Computed values

monoclinic Co1 O4 Ta1 (P2/c)
functional: derived from a Pourbaix diagram (r2SCAN+U, with tabulated energies of ions and oxides)
largest thermodynamic driving force for aqueous decomposition at pH 0 over the 1.23 to 1.8 V potential window, normalized per Co atom: 0.93 eV